Calculated properties

## orthorhombic lanthanum aluminum oxide LaAlO₃ (Imma), at 4.5 GPa
PBEsol results
cell parameter a: 5.300 Å
unit-cell parameter b: 7.484 Å
cell parameter along the c axis: 5.322 Å
mass density: 6.729 g/cm³
mean nearest-neighbour distance: 1.997 Å
d_min(Al–first shell): 1.883 Å
observed: LaAlO3 (perovskite, R-3c) at ambient pressure: density 6.532 g/cm³ (from unit-cell volume)

## monoclinic tantalum ruthenium oxide TaRuO₄ (P2₁/c), +3.6% uniaxial strain along [001], other dimensions held
PBEsol results
mean nearest-neighbour distance: 2.028 Å
d_min(Ta–first shell): 2.024 Å
d_max from Ta to its first coordination shell: 2.047 Å

## PbCuO2 (P4/mmm)
PBE results
remark: without LO-TO splitting
highest optical phonon frequency at Γ: 454 1/cm

## monoclinic Sn₂Ge₃SiN₈ (Cm), -1.2% uniaxial strain along [001]
PW91 results
CBM effective mass: 0.17 m₀

## CoNiZnSn (P4mm)
PBE results
cell parameter a: 3.107 Å
cell parameter along the c axis: 5.757 Å
mass density: 9.018 g/cm³
mean nearest-neighbour distance: 2.604 Å
d_min(Zn–first shell): 2.586 Å
d_max from Zn to its first coordination shell: 3.107 Å

## CuBr2 (P-3m1)
rev-vdW-DF2 results
electronic DOS in a window of about ±0.2 eV centered on the Fermi energy: 1.141 states/eV per atom
average band velocity magnitude at E_F: 1.773 10⁵ m/s
near-E_F spin polarization: -70.34 %
maximum spin magnetic moment on a single atom: 0.414 μB
observed: CuBr2 (C2/m): ordered moment 0.39 μB (for Cu, at 1.8 K, by neutron diffraction, on a powder)

## tetragonal Nb₂HfCN₂ (I4/mmm)
PBEsol results
mass density: 10.18 g/cm³
mean nearest-neighbour distance: 2.204 Å
cell parameter a: 3.152 Å
cell parameter along the c axis: 13.28 Å
mean Nb-site bond distance (CN = 6): 2.223 Å

## hexagonal lanthanum cerium bromide LaCeBr₆ (P-6), +3% uniaxial strain along [0001]
MACE-MPA-0 (machine-learned potential) results
atomic volume: 31.7 Å^3/atom

## cubic GaAs
GFN1-xTB (tight binding) results
atomic volume: 24.1 Å^3/atom
observed: volume 22.59 Å³/atom (diffraction)

## rhombohedral ordered Sn₀.₂₅Ge₀.₇₅Te (R-3m), +2.4% biaxial strain in the (10-10) plane
PET-OMat-S (machine-learned potential) results
strain energy E_s: 7.513 meV/atom
average in-plane stress (σ_xx + σ_yy)/2 (tensile > 0): 1.708 GPa

## monoclinic indium gallium aluminum nitride In₂Ga₅AlN₈ (Cm), +3% biaxial strain in the (100) plane
PBEsol results
m_h* (harmonic average over directions): 0.368 m₀
strain energy E_s: 23.16 meV/atom
average in-plane stress (σ_xx + σ_yy)/2 (tensile > 0): 9.794 GPa

## rhombohedral CdMgC₂S₆ (R-3), +1% biaxial strain in the (0001) plane
revTPSS results
CBM effective mass: 0.52 m₀

## trigonal yttrium lutetium aluminum oxide YLuAl₂O₆ (P-3m1), +3.6% uniaxial strain along [0001]
PBEsol results
CBM effective mass: 0.38 m₀

## cubic BaFeO₃ (Pm-3m), spins ferromagnetic
PBE results
electronic DOS in a window of about ±0.4 eV centered on the Fermi energy: 0.239 states/eV per atom
near-E_F spin polarization: -8.56 %
maximum spin magnetic moment on a single atom: 2.940 μB

## rhombohedral SbNiO₃ (R3)
PBE results
remark: doubtful
m_h* (harmonic average over directions): 2.280 m₀

## monoclinic beryllium cadmium zinc oxide BeCd₄Zn₃O₈ (Pm)
LDA results
atomic volume: 12.5 Å^3/atom

## tetragonal Ba-Ru-Bi compound BaRu₂Bi₂ (I4/mmm)
PBE results
atomic volume: 26.6 Å^3/atom

## monoclinic In₃AlB₂P₆ (Cm)
PBE results
mass density: 4.004 g/cm³
mean nearest-neighbour distance: 2.193 Å
cell parameter a: 6.590 Å
unit-cell parameter b: 11.42 Å
cell parameter along the c axis: 6.743 Å
angle between the a and c axes of the conventional cell: 108.9 degrees

## orthorhombic tin ruthenium tantalum oxide Sn₂RuTaO₆ (Pmm2)
AM05 results
atomic volume: 12.8 Å^3/atom

## orthorhombic Ta-W compound TaW₂ (Fmmm), +0.75% biaxial strain in the (001) plane
r²SCAN results
lowest zone-center optical phonon frequency (negative if imaginary): 123.4 1/cm

## orthorhombic tungsten molybdenum oxide W₂MoO₉ (Cmmm), +1% biaxial strain in the (010) plane
PBE results
strain energy E_s: 4.022 meV/atom
average in-plane stress (σ_xx + σ_yy)/2 (tensile > 0): 4.438 GPa

## monoclinic zirconium titanium palladium silicide Zr₂TiPdSi₄ (Pm)
PBE results
atomic volume: 16.7 Å^3/atom

## monoclinic HfZrSi₂O₈ (P2)
r²SCAN results
m_h* (harmonic average over directions): 1.478 m₀

## lithium niobite (LiNbO₂), +1% biaxial strain in the (0001) plane
MACE-MPA-0 (machine-learned potential) results
remark: without LO-TO splitting
highest optical phonon frequency at Γ: 521 1/cm